Within MACE-MPA-0 (machine-learned potential), Si3Ge2Sn (P3m1) is found to have an energy of formation of 0.08 eV per atom.

strontium carbide (C2/m) was studied in PET-OMAD-S (machine-learned potential), where its volume equals 18.7 Å³ per atom. When SrC2 (I4/mmm) is measured, the volume is 19.09 Å³/atom (diffraction).

BaNaTeF (P4/nmm) was studied in DFT-LDA, where its mean electron mass equals 0.27 electron masses.

Within GGA-PBEsol, TlGeSbCl6 (P312) (at the lattice parameters of TlGeSbBr6) is found to have a computed smallest direct gap of 2.589 eV.

Within r2SCAN+SOC, BiVNbTi (I4/mmm) ((100) biaxial strain, ε∥ = +1%, ε⊥ = 0) is found to have a density of states within about 0.2 eV of the Fermi level of 0.722 states/eV per atom.

ZnRh2Ba2 (R-3m) was studied in r2SCAN+SOC (remark: doubtful: it includes the strain energy of another functional's geometry), where its energy of formation equals -0.34 eV per atom.

Within PET-OMAD-S+D3(BJ) (machine-learned potential), ordered Sn0.5Ge0.5Se2 (C2/m) ((100) plane strained biaxially by +1.5%) (remark: doubtful: it relaxed to a cell whose proportions differ from the given one's by over 8%; without LO-TO splitting) is found to have a top optical phonon of 242 cm⁻¹.

ordered Zr0.5Ti0.5Te2 (C2/m) (under uniaxial strain of +1.2% in the [100] direction) was studied in r2SCAN+D3(BJ), where its lowest optical phonon at the zone centre (negative if imaginary) equals 55.01 cm⁻¹.

Ag2BaS2 (I4/mmm) was studied in r2SCAN meta-GGA, where its computed band gap equals 1.37 eV.

ZrTe (P-6m2) (-1.5% uniaxial strain along [11-20]) was studied in HSE06 hybrid DFT, where its volume equals 23.6 Å³ per atom. In experiments on unstrained ZrTe (P-6m2), the volume is 23.68 Å³/atom (diffraction).

Within GGA-PBEsol, Ag3TiS4 (P-43m) is found to have a lowest optical phonon at the zone centre (negative if imaginary) of 44.11 cm⁻¹.

Within PET-OMat-S+D3(BJ) (machine-learned potential), Sr4Te2BrCl3 (Cm) is found to have a transverse speed of sound in a polycrystal of 1.877 km/s and an elastic Debye temperature of 196.5 K.

Fe2P-type Pt2Ge was studied in HSE06 hybrid DFT, where its density of states within about 0.4 eV of the Fermi level equals 0.171 states/eV per atom.

Within B3LYP, Mg2BaP2O8 (R-3) is found to have a computed smallest direct gap of 7.847 eV.

Al4SiO8 (C2/m) was studied in r2SCAN meta-GGA, where its mean electron mass equals 0.41 electron masses.

Within rVV10, AsSeCl (P3m1) (remark: without LO-TO splitting) is found to have a top optical phonon of 259 cm⁻¹.

Within optB86b-vdW, W3Ti3Si4 (Amm2) (remark: doubtful: it includes the strain energy of another functional's geometry) is found to have an energy of formation of -0.50 eV per atom.

Within PET-OMat-S (machine-learned potential), AuTiZr (I4mm) is found to have an energy of formation of -0.41 eV per atom.

Within r2SCAN meta-GGA, Pb3Sn2S3Se2 (R3m) (at 1 GPa) (remark: without LO-TO splitting) is found to have a top optical phonon of 233 cm⁻¹.

Within GGA-PBEsol, Al3AgAs2Se2 (P-4m2) is found to have a hole mass (harmonic mean over directions) of 0.302 m_e, a shear modulus (Hill average) of 25.74 GPa, a Young's modulus (Hill average) of 68.40 GPa, an elastic constant C11 of 111.9 GPa and an elastic constant C12 of 32.63 GPa.

Within GGA-PBEsol, V2CSn (R-3m) (remark: without LO-TO splitting) is found to have a top optical phonon of 711 cm⁻¹.

Within r2SCAN meta-GGA, AgHg2AlSe2S2 (Cm) is found to have an energy of formation of -0.48 eV per atom.

zinc-blende BP (F-43m) (-2% uniaxial strain along [110]) was studied in LDA (VWN), where its computed band gap equals 0.97 eV. In the lab, unstrained BP (zinc blende, F-43m) shows a band gap of 2.0 eV.

ordered Ta0.5Nb0.5W (F-43m) was studied in DFT-LDA, where its Poisson's ratio (Hill average) equals 0.349, its longitudinal speed of sound in a polycrystal equals 4.848 km/s, its transverse speed of sound in a polycrystal equals 2.335 km/s and its elastic Debye temperature equals 309.7 K.